Calculations on RbMgInBr₆ (P312, no. 149) with PET-OMAD-S (machine-learned potential) (remark: without LO-TO splitting) yield a highest zone-center phonon of 254 cm⁻¹.
With MEAM (force field), we obtain for Si₅C (P3m1, no. 156) (at 6 GPa) a lowest optical phonon at the zone centre (negative if imaginary) of 146.4 cm⁻¹.
With DFT (PBEsol), we obtain for Ag₅AuIn₂ (I4/mmm, no. 139) a bulk modulus of 110 GPa.
Calculations on V2Pd5Pt (I4/mmm) with rev-vdW-DF2 (remark: doubtful: it includes the strain energy of another functional's geometry) yield an energy of mixing from VPt3 and VPd3 in the Pm-3m structure of -11.01 meV/atom.
Calculations on HgTl (Pm-3m) with DFT (PBEsol) (remark: doubtful) yield a mean Grüneisen parameter at 300 K of 2.571.
With DFT-LDA, we obtain for Sn₄ZnSe₅ (I4, no. 79) a calculated band gap of 0.0 eV.
Calculations on Ni₂SnSb (R3̄m, no. 166) (using the Au₂SnSb cell parameters) with r2SCAN meta-GGA yield a density of states within about 0.2 eV of the Fermi level of 0.669 states/eV per atom and a mean Fermi velocity of 5.427 10⁵ m/s.
With HSE12s+SOC, we obtain for Ba₄Mg₂BiAsSb₂ (Pm, no. 6) a calculated band gap of 0.7 eV.
With DFT (PBEsol), we obtain for monoclinic BaBiO₃ (C2/m, no. 12) (biaxial ε_∥ = -1%, (001) plane) (remark: without LO-TO splitting) a highest zone-center phonon of 490 cm⁻¹. As measured, unstrained BaBiO3 (monoclinic distorted perovskite, C2/m) has a highest zone-centre phonon of 570 cm⁻¹ (Raman scattering).
Calculations on Li₂HgGeS₂Se₂ (C2, no. 5) with r2SCAN meta-GGA yield a mean distance from the Li site to its 4 nearest neighbours of 2.467 Å.
With DFT (PBEsol), we obtain for Ti₂WC₂Si (P6̄m2, no. 187) a bulk modulus of 229 GPa.
With DFT (PBEsol), we obtain for TiSiO₄ (I4̄, no. 82) (remark: doubtful) an electron effective mass of 3.62 electron masses.